Simulation summary

compound	space group	case	method	remark	result	measured
V6NiP	No. 200	-	HISS	-	D(E) averaged from about 0.4 eV below to about 0.4 eV above E_F 0.448 states/eV per atom; near-E_F spin polarization -15.48 %; largest local magnetic moment (spin contribution) 0.613 Bohr magnetons	-
Y2Cu2Se	No. 187	-	DFT (r2SCAN)	-	D(E) averaged from about 0.2 eV below to about 0.2 eV above E_F 0.549 states/eV per atom	-
LiZrCoSi	No. 131	-	hybrid DFT (HSE06)	-	calculated band gap 0.00 eV	-
W3MoS8	Imm2	-1% biaxial strain in the (010) plane	GFN1-xTB (tight binding)	doubtful: it relaxed to a cell whose proportions differ from the given one's by over 8%	conduction-band effective mass 1.40 m0	-
TiPtNi2Al4	No. 160	-	SevenNet-0 (machine-learned potential)	-	atomic volume 13.6 Å³/atom	-
AgLiIn2Te4	No. 1	-	revM06	doubtful: it includes the strain energy of another functional's geometry	energy relative to the I-4 ordering 41.27 meV per atom	-
ordered MgS0.25Se0.75	No. 156	-	DFT (PBEsol)	-	ρ 3.017 g/cc; average nearest-neighbor distance ⟨d_NN⟩ 2.518 Å; lattice parameter a 4.169 Å; c lattice constant 13.39 Å; average distance from the Mg site to its 4 nearest neighbors 2.540 Å	-
CaMg	Pnma	-	MACE-MPA-0 (machine-learned potential)	-	atomic volume 31.3 Å³/atom	-
NiAs-type VS	-	-	hybrid DFT (HSE06)	-	calculated band gap 0.00 eV	-
Br	No. 139	-	DFT (LDA)	-	atomic volume 26.4 Å³/atom	Br (Cmce): volume 32.99 Å³/atom (170 K, diffraction)
TaPt2SSe5	P3m1	-	rVV10	-	formation energy -0.47 eV atom⁻¹	-
Ca2CoCuO4	Immm	Immm order with 50% unlike pairs	DFT (r2SCAN)	doubtful	magnetic moment per atom 0.38 μ_B/atom	-
In7Pb5	Pmm2	+1.5% biaxial strain in the (001) plane	DFT (r2SCAN)	-	D(E) averaged from about 0.4 eV below to about 0.4 eV above E_F 0.462 states/eV per atom; mean in-plane stress (negative in compression) 0.596 GPa	-
ScNbO4	No. 115	-	DFT (PBEsol)	-	formation energy -3.07 eV atom⁻¹	-
C14H16Cu2N8S4	No. 2	at 1.5 GPa	MN15	-	largest local magnetic moment (spin contribution) 0.497 Bohr magnetons	-
Y4SnPTe2	No. 65	P2/m site ordering, fraction of unlike pairs = 62%	r2SCAN+SOC	doubtful: it includes the strain energy of another functional's geometry	relative energy taking the P2/m atomic ordering with 46% unlike-species pairs as zero 59.69 meV per atom	-
MgTi4Ag2Zn	R-3m	-	DFT (r2SCAN)	-	bulk modulus B_0 103 GPa	-
Nb5CuAl4	P4/mmm	-0.8% biaxial strain in the (110) plane	DFT (PBEsol)	-	atomic volume 16.0 Å³/atom	-
NaCdCO3F	No. 187	-	DFT (r2SCAN)	-	ρ 3.873 g/cc; average nearest-neighbor distance ⟨d_NN⟩ 1.727 Å; lattice parameter a 4.989 Å; c lattice constant 4.265 Å; average distance from the Na site to its 9 nearest neighbors 2.733 Å	-
ordered Hf0.5Zr0.5Ag4	No. 12	-	DFT (PBEsol)	-	ρ 10.78 g/cc; average nearest-neighbor distance ⟨d_NN⟩ 2.856 Å; lattice parameter a 5.070 Å; cell parameter along the b axis 14.47 Å; c lattice constant 5.071 Å; interaxial angle β in the conventional cell 110.2 degrees	-
AgCuHgGeS4	No. 40	-	PET-OMat-S (machine-learned potential)	-	min. optical phonon freq. at Γ (imag. as negative) 20.51 cm-1	-
triclinic CuWO4	No. 2	at 6 GPa	DFT (r2SCAN)	doubtful: the cell's symmetry or starting geometry may have kept it from a lower structure	first-shell O bond distance (max.) 2.102 Å; volume change -6.720 %	-
TaVTi2Se8	No. 2	cell parameters taken from TaVSn2Se8	SCAN+rVV10	-	D(E) averaged from about 0.4 eV below to about 0.4 eV above E_F 0.310 states/eV per atom; near-E_F spin polarization 38.18 %; largest local magnetic moment (spin contribution) 1.902 Bohr magnetons	-
Mn2Ni4PtPd	No. 47	(001) in-plane biaxial strain of +2.25%	HISS	-	magnetic moment per atom 1.62 μ_B/atom	-
Sr2IrPt3In4	No. 115	-	DFT (PBEsol)	without LO-TO splitting	ω_max(Γ) 198 cm-1	-
IFCl2	No. 2	-	r2SCAN+D3(BJ)	doubtful	m_h* (harmonic average over directions) 5.101 m0	-
TiAg	P4/mmm	-	EAM (force field)	-	energy relative to the R-3m ordering 23.68 meV per atom	-
NbMoN2	No. 187	-	DFT (PBEsol)	without LO-TO splitting	ω_max(Γ) 583 cm-1	-
C14H8S2	P21/c	at 8 GPa	MGGAC	-	conduction-band effective mass 1.22 m0	-
HRhS2	No. 31	-	DFT (LDA)	doubtful	m_h* (harmonic average over directions) 0.792 m0	-
ordered Mg0.5Zn0.5Te	No. 6	-	DFT (r2SCAN)	-	ρ 4.601 g/cc; average nearest-neighbor distance ⟨d_NN⟩ 2.684 Å; lattice parameter a 7.290 Å; cell parameter along the b axis 8.877 Å; c lattice constant 7.693 Å; interaxial angle β in the conventional cell 90.01 degrees	-
SrGaSiH	P3m1	+2.4% biaxial strain in the (10-10) plane, other dimensions held	rev-vdW-DF2	-	calculated smallest direct gap 0.894 eV	-